formula, space group, system, theory, remark, result, experiment
Ge3 Si1, "P6_3mc, #186", -, HSE06@PBE, -, calculated VBM–CBM gap 0.6 eV, -
Ag2 Co3 Cu1 Sn2, "Pmm2, #25", -, PBE, doubtful, average volume per atom 16 Å³ per atom, -
4H-ZnS, "P6_3mc, #186", "Va_{S} (q = 0) (site 1 of 2), +2.4% biaxial strain in the (0001) plane, 32-atom supercell", PBE, -, average outward relaxation of the first-neighbor shell around the defect -0.093 angstrom; largest atomic shift in the host crystal 0.689 angstrom, -
CdI2-type SnSe2, -, "2D sheet, 5-layer slab", r²SCAN+rVV10, -, electron affinity 5.4 eV, SnSe2 (P-3m1): electron affinity = 5.18 eV (n-type)
24R-SiC, R3m, "As substituting for C (site 3 of 8), 12.5% As", LDA, -, a-axis length 3.094 angstrom; c-axis lattice parameter 64.33 angstrom; average distance from the dopant site to its 4 nearest neighbors 2.371 angstrom; volumetric strain based on volume per atom 8.735 %, -
(0 0 1)-oriented epsilon-FeSi surface, -, thickness t = 6.6 Å, r²SCAN, -, nearest-neighbor distance averaged over all atoms 2.305 angstrom; separation of the film's two opposite outermost atomic planes 5.413 angstrom; separation of the closest pair of atoms 2.270 angstrom, -
pyrochlore In2Si2O7, -, -, PBE, -, density 6.090 g/cm3; nearest-neighbor distance averaged over all atoms 1.885 angstrom; a-axis length 9.538 angstrom; mean Si–neighbor distance (6 nearest neighbors) 1.817 angstrom, "a = 9.413 Å (powder, X-ray diffraction); In2Si2O7 (C2/m): density = 5112 kg/m³"
InGa2AlP4, Cm, -, PBE+D3(BJ), doubtful: it includes the strain energy of another functional's geometry, enthalpy of formation -0.4 eV/atom, -
Hg1 Se3 Te2 Zn4, "R3m, #160", -, HSE06, -, calculated minimum direct energy gap 0.412 eV, -
Mn2 Ni1 O3, "P-3m1, #164", "Mn_{Ni} (q = 0), 48-atom simulation cell", r²SCAN+rVV10, -, M_tot per cell 3 Bohr magnetons; maximum spin magnetic moment on a single atom 4.144 Bohr magnetons, -
(10-10)-oriented Ni1 Sn2 Zn1 surface, "P-3m1, #164", thickness t = 7.2 Å, PBEsol, -, vacuum work function 4.3 eV, -
WHfSTe3, P3m1, "V substituting for Hf, 1 in 4", optB88-vdW, -, energy of substitution 1.8 eV, -